DFT results

Task: estimate the DFT (PBEsol) result for InCuO₂ (space group I4̄2d).
Answer: calculated Eg 0.00 eV

Q: What does PET-MAD-S 1.6 (machine-learned potential) give for φ-AgIn2 (space group I4/mcm) (+1% biaxial strain in the (001) plane)?
A: The E_strain is 1.005 meV per atom and the avg. in-plane stress (+ = tension) is 0.723 GPa.

Task: estimate the DFT (PBEsol) result for YAlO₃ (space group P3m1).
Answer: density 4.606 g/cm3, average nearest-neighbor distance ⟨dNN⟩ 1.964 Å, cell length a 3.316 Å, cell parameter along the c axis 6.203 Å and average nearest-neighbor distance at the 7-coordinate Al site 2.316 Å
As measured, YAlO3 (perovskite, Pnma) has a density of 5.37 g/cm³ (single crystal).

Q: What does HSE06@PBE give for defect chalcopyrite Ga₂CdS₄ (space group I4̄)?
A: The calculated min. direct gap is 3.272 eV.
As measured, Ga2CdS4 (I-4) has a smallest direct gap of 3.25 eV (thiogallate, 300 K, forbidden transition, optical).

Task: estimate the AM05 result for AgMo (space group P4/nmm).
Answer: density of electronic states g(E) within roughly 0.2 eV on either side of the Fermi level 0.769 states/eV per atom and average Fermi velocity 4.049 10⁵ m/s

Q: What does r2SCAN meta-GGA give for NbTa₂N₃ (space group P6̄2m)?
A: The electron-phonon resistivity at 300 K is 12.8 μΩ-cm.

Q: What does GLLB-SC give for ZB InP (at 6 GPa)?
A: The calculated Eg is 2.00 eV.
When InP (sphalerite, F-43m) at ambient pressure is measured, the band gap is 1.35 eV (at Γ).

Task: estimate the PBE+D3(BJ) result for Al2NP (space group R3m) (-2.4% biaxial strain in the (0001) plane).
Answer: G_Hill 51.58 GPa, E_VRH 135.9 GPa, single-crystal elastic constant C11 186.5 GPa, single-crystal elastic constant C12 67.60 GPa, single-crystal elastic constant C13 86.77 GPa and single-crystal elastic constant C33 293.5 GPa

Q: What does SCAN give for Sc₃GaN₄ (space group R3̄m)?
A: The calculated min. direct gap is 1.957 eV.

Q: What does r2SCAN meta-GGA give for AlNbWC (space group P6̄m2)?
A: The electron-phonon resistivity at 300 K is 22.3 μΩ-cm.

Q: What does DFT (PBEsol) give for Al₂RhTi (space group P3m1)?
A: The single-crystal elastic constant C13 is 100.7 GPa, the single-crystal elastic constant C33 is 251.3 GPa, the single-crystal elastic constant C44 is 64.39 GPa, the polarization-averaged intraband plasma energy is 3.709 eV, the ωp (basal plane) is 3.938 eV and the intraband plasma frequency ωp (E ∥ c) is 3.203 eV.

Task: estimate the DFT (PBEsol) result for Al₂LaGe₂ (space group P3̄m1) (uniaxial strain ε = +1% along [0001]).
Answer: basal-plane resistivity due to electron-phonon scattering at 300 K 16.28 μΩ-cm, phonon-limited resistivity along the c axis at 300 K 79.45 μΩ-cm, electron-phonon coupling parameter 0.344 and electronic MFP λe (T = 300 K) 8.149 nm

Task: estimate the PET-OMAD-S (machine-learned potential) result for NbTiC₂ (space group I4₁/amd).
Answer: single-crystal elastic constant C44 124.3 GPa, Poisson's ratio (Voigt–Reuss–Hill average) 0.247, polycrystalline longitudinal elastic wave velocity vl 8.409 km/s, polycrystalline transverse sound velocity 4.875 km/s and Debye characteristic temperature from elastic data 736.2 K

Task: estimate the vdW-DF-cx result for gamma-TiAl (space group P4/mmm).
Answer: basal-plane resistivity scaling figure of merit (ρ0λ) 8.142 10⁻¹⁶ Ω m² and c-axis resistivity scaling figure of merit (ρ0λ) 10.36 10⁻¹⁶ Ω m²

Q: What does PBE0@PBE give for 2H-SnS2 (space group P-3m1) (+1% biaxial strain in the (0001) plane)?
A: The calculated min. direct gap is 2.961 eV.
Measurements on unstrained SnS2 (CdI2 type (C6), P-3m1) find a smallest direct gap of 2.88 eV (direct transition, optical absorption).

Q: What does DFT (PBEsol) give for HgTe (space group F-43m)?
A: The cell length a is 6.517 Å, the density is 7.875 g/cm3, the average nearest-neighbor distance ⟨dNN⟩ is 2.822 Å and the mean interatomic distance between mercury and its 4 nearest neighbouring atoms is 2.822 Å.
As measured, HgTe (F-43m) has a = 6.43 Å (300 K) and a density of 8.2 g/cm³ (300 K).

Task: estimate the MACE-MPA-0+D3(BJ) (machine-learned potential) result for GaBPSb (space group P3m1).
Answer: formation energy from the elements 0.00 eV/atom

Task: estimate the DFT (PBEsol) result for Ni₂SrGe₂ (space group I4/mmm) (remark: without LO-TO splitting).
Answer: highest-frequency Γ mode without LO–TO splitting 254 cm⁻¹

Q: What does DFT (PBEsol) give for AlGaSb₂ (space group P4̄m2)?
A: The volume per atom is 28.8 Å^3/atom.

Q: What does DFT (PBE) give for α-GeTe?
A: The volume per atom is 27.9 Å^3/atom.
Experiment gives GeTe (Fm-3m) a volume of 27.27 Å³/atom (diffraction).

Q: What does PET-OMAD-S (machine-learned potential) give for L12 Pt₃Y ((001)-plane biaxial strain: +2%)?
A: The volume per atom is 17.0 Å^3/atom.
When unstrained Pt3Y (Pm-3m) is measured, the volume is 16.93 Å³/atom (diffraction).

Q: What does DFT (PBE) give for hcp Mg (space group P6₃/mmc)?
A: The single-crystal elastic constant C33 is 70.38 GPa, the single-crystal elastic constant C44 is 22.05 GPa, the polarization-averaged intraband plasma energy is 7.797 eV, the ωp (basal plane) is 7.594 eV, the intraband plasma frequency ωp (E ∥ c) is 8.189 eV and the mean ρ0 × λ over crystal directions is 9.573 10⁻¹⁶ Ω m².
Measurements on it find a C33 of 62 GPa (hexagonal, single crystal) and a C44 of 16.4 GPa (hcp, single crystal).

Task: estimate the HSE06@PBE result for CaZn2P2 (space group P-3m1) (-2% uniaxial strain along [0001]).
Answer: calculated Eg 1.42 eV

Task: estimate the DFT (PBEsol) result for antifluorite Li₂O.
Answer: calculated Eg 4.86 eV
Measurements on it find a band gap of 8.0 eV.